{"formula": "Pt2Ni3Cu5", "sg": "P-6m2", "xc": "PBEsol", "elastic modulus C33 [GPa]": 339.1, "elastic modulus C44 [GPa]": 52.62, "Poisson's ratio (Voigt–Reuss–Hill average)": 0.331}
{"formula": "Ti3GaAl2", "sg": "C2/m", "case": "(100) surface, 8.4 Å film", "xc": "r2SCAN", "surface energy per unit area [J/m²]": 2.27}
{"formula": "MnCo2CuN", "sg": "P2/m, no. 10", "case": "cadmium-on-copper substitution, 1 in 6", "xc": "BEEF-vdW", "remark": "doubtful: it includes the strain energy of another functional's geometry", "ΔE_sub [eV]": 0.11}
{"formula": "TaVW4", "sg": "P4/mmm, no. 123", "case": "neutral tantalum-on-vanadium antisite, 24-atom cell, from the pure elements", "xc": "r2SCAN", "formation energy E_f [eV]": 0.07}
{"formula": "HfTa2VC3", "sg": "R3m, no. 160", "case": "neutral carbon vacancy (next to 6 Ta), 28-atom cell, from the pure elements", "xc": "PET-OMat-S (machine-learned potential)", "formation energy E_f [eV]": 0.69}
{"formula": "(100)-oriented Li2Ba2ThS5 surface", "sg": "C2/m, no. 12", "case": "12.0 Å film", "xc": "HSE06", "surface energy per unit area [J/m²]": 0.49}
{"formula": "Pb4Sn3S4Se3", "sg": "Cm, no. 8", "case": "neutral tin vacancy (site 3 of 3), 42-atom cell", "xc": "PBEsol", "calculated E_LUMO − E_HOMO [eV]": 0.042}
{"formula": "Pb6STe5", "sg": "P-1, no. 2", "case": "neutral lead vacancy (next to 2 S and 4 Te), 24-atom cell, from the pure elements", "xc": "PBEsol", "formation energy E_f [eV]": 1.93}
{"formula": "LaCuO3", "sg": "Ama2, no. 40", "case": "barium-on-lanthanum substitution, 1 in 6", "xc": "PBEsol", "ΔE_sub [eV]": 4.20}
{"formula": "LiCrBr4", "sg": "P2/m, no. 10", "xc": "r2SCAN", "electron effective mass [m₀]": 1.23}
{"formula": "La2MnPt3As4", "sg": "P-4m2", "case": "neutral Pt-on-As antisite (site 3 of 3), 30-atom cell, from the pure elements", "xc": "PBEsol", "remark": "not the ground state", "formation energy E_f [eV]": 1.24}
{"formula": "Ba2SrSnTe4", "sg": "Amm2, no. 38", "xc": "PBEsol", "V/N [Å³/atom]": 38.5}
{"formula": "(100)-oriented K5H3F2 surface", "sg": "C2/m, no. 12", "case": "11.1 Å film", "xc": "HSE06", "calculated band-gap energy [eV]": 2.60}
{"formula": "BaY2O2", "sg": "I4/mmm", "case": "(101) surface, 7.7 Å film", "xc": "HSE06", "density of electronic states g(E) within roughly 0.2 eV on either side of the Fermi level [states/eV per atom]": 0.311}
{"formula": "BaRh6Ge4", "sg": "P-6m2, no. 187", "case": "neutral interstitial nitrogen atom, 33-atom cell, from the pure elements", "xc": "r2SCAN", "formation energy E_f [eV]": 2.14}
{"formula": "Sb4STe5", "sg": "C2/m, no. 12", "case": "2D form, 1 layer", "xc": "N12-SX", "electron affinity [eV]": 3.91}
{"formula": "Hf3Zr3C2N4", "sg": "P3m1, no. 156", "xc": "PBEsol", "density of electronic states g(E) within roughly 0.4 eV on either side of the Fermi level [states/eV per atom]": 0.262}
{"formula": "MgPb2S3", "sg": "P-3m1, no. 164", "xc": "PBEsol", "elastic modulus C13 [GPa]": 49.47, "elastic modulus C33 [GPa]": 104.6, "elastic modulus C44 [GPa]": 45.63, "Poisson's ratio (Voigt–Reuss–Hill average)": 0.285, "longitudinal sound velocity v_l (polycrystalline) [km s⁻¹]": 4.101, "polycrystalline transverse sound velocity [km s⁻¹]": 2.249}
{"formula": "SnGeSi", "sg": "P-3m1, no. 164", "xc": "r2SCAN", "unit cell dimension a [Å]": 4.130, "lattice parameter c [Å]": 10.41}
{"formula": "SnI2O6F2", "sg": "P21, no. 4", "xc": "r2SCAN+D3(BJ)", "unit cell dimension a [Å]": 5.435, "b [Å]": 9.927, "lattice parameter c [Å]": 6.179, "experimental value": "a = 5.436, b = 9.91, c = 6.281 Å (293 K, X-ray diffraction, on the paper's own axes)"}
{"formula": "Y2InSn2", "sg": "P4/mbm", "xc": "PET-OMat-S (machine-learned potential)", "ΔH_f [eV per atom]": -0.59}
{"formula": "2H-NbS2", "case": "ruthenium-on-niobium substitution, 1 in 8", "xc": "GFN1-xTB (tight binding)", "remark": "doubtful: it relaxed to a cell whose proportions differ from the given one's by over 8%", "density of electronic states g(E) within roughly 0.4 eV on either side of the Fermi level [states/eV per atom]": 0.774}
{"formula": "Bi2SSe2", "sg": "Pnma, no. 62", "xc": "r2SCAN", "ΔH_f [eV per atom]": -0.42}
{"formula": "Ca2Cu3InSn4", "sg": "P-4m2, no. 115", "xc": "SG4", "density of electronic states g(E) within roughly 0.4 eV on either side of the Fermi level [states/eV per atom]": 0.260}
{"formula": "Ag4Cu4Ti2SeS7", "sg": "C2", "case": "close pair", "xc": "PET-MAD-S 1.6+D3(BJ) (machine-learned potential)", "pairwise interaction energy ΔE_int (positive = repulsive) [eV]": -0.004}
{"formula": "Cr2NiB2", "sg": "Immm, no. 71", "case": "cobalt-on-nickel substitution, 1 in 7", "xc": "r2SCAN", "density of electronic states g(E) within roughly 0.4 eV on either side of the Fermi level [states/eV per atom]": 0.599}
{"formula": "(110)-oriented Sc3NiZn2 surface", "sg": "P4/mmm, no. 123", "case": "6.8 Å film", "xc": "HISS", "calculated band-gap energy [eV]": 0.00}
{"formula": "Zn3Ga5", "sg": "R-3m, no. 166", "case": "cadmium-on-zinc substitution, 1 in 12", "xc": "r2SCAN", "ΔE_sub [eV]": 0.16}
{"formula": "(110)-oriented Mg4ZnIn5 surface", "sg": "P4/mmm, no. 123", "case": "4.5 Å film", "xc": "BEEF-vdW", "remark": "doubtful", "density of electronic states g(E) within roughly 0.2 eV on either side of the Fermi level [states/eV per atom]": 0.541}
{"formula": "MgPd9Zn2", "sg": "P4/mmm", "case": "Hg substituting for Zn, 1 in 8", "xc": "PBEsol", "ΔE_sub [eV]": 0.72}
{"formula": "(110)-oriented Al2NP surface", "sg": "Pmc21, no. 26", "case": "9.0 Å film", "xc": "HSE06", "electron affinity [eV]": 3.15}
{"formula": "(010)-oriented Ba2CaWO6 surface", "sg": "C2/m, no. 12", "case": "5.9 Å film", "xc": "SG4", "remark": "doubtful: it includes the strain energy of another functional's geometry", "surface energy per unit area [J/m²]": 0.87}